Computed values

PET-OMat-S (machine-learned potential) run on Ge3Si7 in Imm2 finished: formation energy = 0.01 eV per atom
PBE run on PbSnS2, sheet finished: ionization energy = 4.37 eV
PBE run on NiS in Fm-3m, (110)-oriented surface, film 9.9 angstroms in thickness finished: work function = 4.76 eV
PBE run on Cd4ZnSe4Te in Cm, neutral cadmium vacancy (site 1 of 4), simulation box of 30 atoms finished: mean outward shift of the defect site's first shell of neighbours = -0.344 Å, largest shift of a host atom = 0.415 Å
PBEsol run on Nb2AlN3 in C2/m, (100)-oriented surface, film 9.3 angstroms in thickness finished: density of states within about 0.2 eV of the Fermi level = 0.349 states/eV per atom
PBE run on Pd5AlI2 in I4/mmm (remark: doubtful: it includes the strain energy of another functional's geometry) finished: formation energy = -0.44 eV per atom
PBEsol run on MgZn4O5 in Imm2 finished: formation energy = -1.73 eV per atom
SevenNet-0 (machine-learned potential) run on LaY in P3m1, (11-20) surface, 7.4 Å film finished: surface energy = 0.49 J/m²
PET-OMat-S (machine-learned potential) run on Ge2BiSb3Te8 in Cm finished: formation energy = -0.06 eV per atom
r2SCAN run on CsNC in Amm2, (010)-oriented surface, film 17.2 angstroms in thickness finished: ionization energy = 6.00 eV
PBEsol run on Li4OI2, neutral lithium vacancy (9-fold site) in a sheet, simulation box of 28 atoms (remark: doubtful) finished: work function = 6.13 eV
LDA run on TiMoSi2 in P2_1/m finished: volume = 14.0 Å³ per atom
PBEsol run on MoSi4C5 in P3m1 finished: formation energy = -0.03 eV per atom
rVV10 run on ScSnGeSbSe2S3 in P3m1 finished: formation energy = -0.80 eV per atom
rVV10 run on Ga2AsI in Cm, two-dimensional structure, 1L nanosheet finished: formation energy = -0.21 eV per atom
PBE+D3(BJ) run on Mo2SSe3 in P3m1, I substituting for Se (site 1 of 3), 1 in 12 finished: substitution energy = 1.38 eV
SevenNet-l3i5 (machine-learned potential) run on Ga2CO in P3m1 finished: shear modulus (Hill average) = 53.50 GPa, Young's modulus (Hill average) = 141.6 GPa, elastic constant C11 = 240.1 GPa, elastic constant C12 = 136.2 GPa, elastic constant C13 = 79.52 GPa, elastic constant C33 = 171.2 GPa
PW91 run on AlN, thin (110)-oriented layer, with a thickness of about 11 Å finished: electron affinity = 2.95 eV
PBE run on Sn3Ge5 in P3m1 finished: lattice constant a = 4.289 Å, lattice constant c = 14.28 Å
HSE06@PBE run on demicheleite-(I) (BiSI) in Pnma finished: calculated band gap = 2.62 eV; vs measured: band gap 1.59 eV
PBEsol run on In6Te3Se2S, sheet finished: calculated band gap = 1.51 eV
PBE run on WMoO6 in P4mm, neutral oxygen vacancy (next to 1 W), simulation box of 32 atoms finished: mean outward shift of the defect site's first shell of neighbours = 0.471 Å, largest shift of a host atom = 0.471 Å
PBE+SOC run on NaPb in P4/mmm, (110)-oriented surface, film 4.8 angstroms in thickness (remark: doubtful: it includes the strain energy of another functional's geometry) finished: surface energy = 0.26 J/m²
PBEsol run on Mg2BrCl3, two-dimensional structure finished: ionization energy = 6.60 eV
r²SCANh run on HfSiO4 in Cmmm, (010)-oriented surface, film 9.8 angstroms in thickness finished: ionization energy = 7.68 eV
PBE run on YScN2 in C2/m finished: lattice constant a = 11.06 Å, lattice constant b = 3.337 Å, lattice constant c = 5.797 Å, β of the conventional cell = 100.1 °
PBE run on zinc-blende SiGe, (110)-oriented surface, H-terminated 3.9 Å slab finished: electron affinity = 2.83 eV
r2SCAN run on PdAu in R-3m, (11-20) surface, 7.1 Å film (remark: doubtful: it includes the strain energy of another functional's geometry) finished: surface energy = 1.43 J/m²
optB88-vdW run on GaAl2N3 in Cmc2_1, neutral gallium antisite on the aluminum site (site 2 of 2), 48-atom cell, chemical potentials of the pure elements (remark: doubtful: it includes the strain energy of another functional's geometry) finished: formation energy = 2.24 eV
r2SCAN run on alpha-V2O5 in Pmmn, (010)-oriented surface, film 5.8 angstroms in thickness finished: surface energy = 0.78 J/m²
PET-OMat-S (machine-learned potential) run on Al3GaAs4 in Pm-3m finished: elastic Debye temperature = 340.9 K
PBE run on LiCoF4 in P2_1/c, (010)-oriented surface, film 7.2 angstroms in thickness (remark: not the ground state) finished: ionization energy = 7.59 eV